With r²SCAN+rVV10, we obtain for RaB$_{2}$O$_{4}$ in C2/m, No. 12 a volume per atom of 12 Å³/atom.
Calculations on W10Se19 in Imm2 with r²SCAN+rVV10 yield a volume per atom of 21 Å³/atom.
Calculations on Ba$_{40}$MoCBi$_{15}$O$_{15}$ in Cm, No. 8 with r²SCAN+rVV10 yield a volume per atom of 34 Å³/atom.
Experiment gives WO2 (P21/c) a volume of 11.09 Å³/atom (diffraction). With r²SCAN+U, we obtain for WO2 in P21/c a volume per atom of 12 Å³/atom.